Within BEEF-vdW, a (001)-oriented ThPo₂Br₂ surface (space group C2/m) (20.2 Å thick layer) is found to have a density of states N(E) averaged over approximately E_F ± 0.2 eV of 0.213 states/eV per atom. Within DFT-PBEsol, Hf₂NbAg (space group P4/mmm) (remark: without LO-TO splitting) is found to have a highest Γ-point phonon frequency of 195 cm^-1. FrAuSe (space group Cmcm) was studied in DD-r2SCANH, where its theoretical width of the largest electronic gap close to E_F equals 3.197 eV and its theoretical E_LUMO − E_HOMO equals 3.197 eV. A Te-on-S substitution in Sc₂SbS (space group R3̄m) (site fraction 1/7) was studied in DFT-HSE06 (remark: doubtful: it includes the strain energy of another functional's geometry), where its energy of substitution equals 1.44 eV. a (100)-oriented ZrNi₂Al₅ surface (space group I4/mmm) (6.0 Å thick layer) was studied in DFT-HSE06 (remark: doubtful: it includes the strain energy of another functional's geometry), where its surface energy σ equals 1.89 J m-2. Within DFT-PBEsol, an In-on-Sn substitution in Pd₉Ag₂Sn (space group P4/mmm) (site fraction 1/4) is found to have a density of states N(E) averaged over approximately E_F ± 0.4 eV of 0.853 states/eV per atom. Dion–Jacobson layered perovskite CsSr₂Nb₃O₁₀ was studied in DFT-r2SCAN, where its lattice constant a equals 3.944 Å and its c-axis lattice parameter equals 15.41 Å. As measured, it has a = 3.908, c = 15.414 Å (diffraction). The (11-20) surface of NbRuGe (space group P-6m2) (8.5 Å film) was studied in PET-MAD-S 1.6 (machine-learned potential), where its surface energy σ equals 2.39 J m-2. Within DFT-r2SCAN, a (11-20) film of In2Ga2P3As (about 10 Å thick (on the ordered crystal's own axes), with Sb for the outermost As) is found to have a theoretical band gap of 1.50 eV. MgCd₂Zn₄Te₇ (space group R3m) was studied in WC, where its theoretical width of the largest electronic gap close to E_F equals 0.713 eV and its theoretical E_LUMO − E_HOMO equals 0.713 eV. Within DFT-HSE06, a (001) film of Au4Cu2Zn3 (about 12 Å thick (on the ordered crystal's own axes), with Pd for the outermost Au) is found to have a theoretical band gap of 0.00 eV. Ti₃GaC (space group Cmcm) was studied in SevenNet-l3i5 (machine-learned potential), where its average volume per atom equals 14.3 A^3/atom.